DFT results

## Rb2CdF4 [I4/mmm, no. 139], (001) face, film thickness 20.7 Å
HSE06 results
computed band gap: 5.83 eV

## La2Zn2SiGe [C222_1, no. 20]
WC results
computed band gap: 0.00 eV

## YSc4Ir5 [P4/mmm, no. 123], (101) face, film thickness 9.5 Å
HSE06 results
computed band gap: 0.00 eV

## TiCo [Pnma, no. 62], (100) face, film thickness 10.4 Å
HISS results
computed band gap: 0.00 eV
experiment: bulk TiCo (Pm-3m): band gap = 0 eV (a metal, no gap)

## HfZr2Rh3 [Immm, no. 71]
HSE06 results
computed band gap: 0.00 eV

## Hf4Mn2Fe3Co3 [P-1, no. 2]
r2SCAN results
computed band gap: 0.00 eV

## Zr2O [Pnnm], (001) surface, 9.6 Å film
HSE06 results
computed band gap: 0.00 eV

## HfPdSi2 [Pmc2_1, no. 26], (010) face, film thickness 13.9 Å
LDA results
computed band gap: 0.00 eV

## MgHg4S4Se [Imm2, no. 44]
M06-2X results
computed band gap: 2.98 eV

## PbSnTe2 [P2_1/m, no. 11]
evGW0@r2SCAN results
computed band gap: 0.40 eV

## WNi2Si3 [Pmc2_1, no. 26]
optPBE-vdW results
computed band gap: 0.00 eV

## TiPtAuCu [I-4m2], (100) surface, 7.8 Å film
HSE06 results
computed band gap: 0.00 eV

## RbYTlInI6 [R3, no. 146]
r2SCAN results
computed band gap: 2.95 eV

## IrRh2CoAl4 [R-3m], (11-20) surface, 6.2 Å film
HSE06 results
computed band gap: 0.00 eV

## Ta3TeI7 [P6_3mc, no. 186], two-dimensional structure, 2L
HSE06+D3(BJ) results
computed band gap: 0.65 eV

## Zr3Rh2PdAl3 [P-62m, no. 189], (10-10) face, film thickness 18.5 Å
PBEsol results
computed band gap: 0.00 eV

## GaAl4As3Sb2 [I-4m2, no. 119]
r2SCAN+D3(BJ)-ATM+SOC results
computed band gap: 1.11 eV

## Hf2Au8Zn [Immm, no. 71], (001) face, film thickness 12.7 Å
r2SCAN results
computed band gap: 0.00 eV

## LiCaBi [Pnma], (100) surface, 15.4 Å film
HSE06 results
computed band gap: 0.87 eV

## CaPdCuGa2 [I-4m2], (100) surface, 8.5 Å film
HSE06 results
computed band gap: 0.00 eV

## Cu2O [Cmcm, no. 63], (100) face, film thickness 5.5 Å
vdW-DF3-opt2 results
computed band gap: 0.25 eV
experiment: bulk Cu2O (cuprite, Pn-3m): band gap = 2.17 eV

## MnBr2 [P63mc]
HSE06 results
computed band gap: 3.84 eV
experiment: MnBr2 (P-3m1): band gap = 4.4 eV (film, 1 layer, 1.7 K, scanning tunnelling spectroscopy)

## Mg4YAg [Pmma, no. 51], (001) face, film thickness 22.9 Å
LDA results
computed band gap: 0.00 eV

## BaSiF6 [R-3m], (11-20) surface, 10.8 Å film
r2SCAN results
computed band gap: 8.16 eV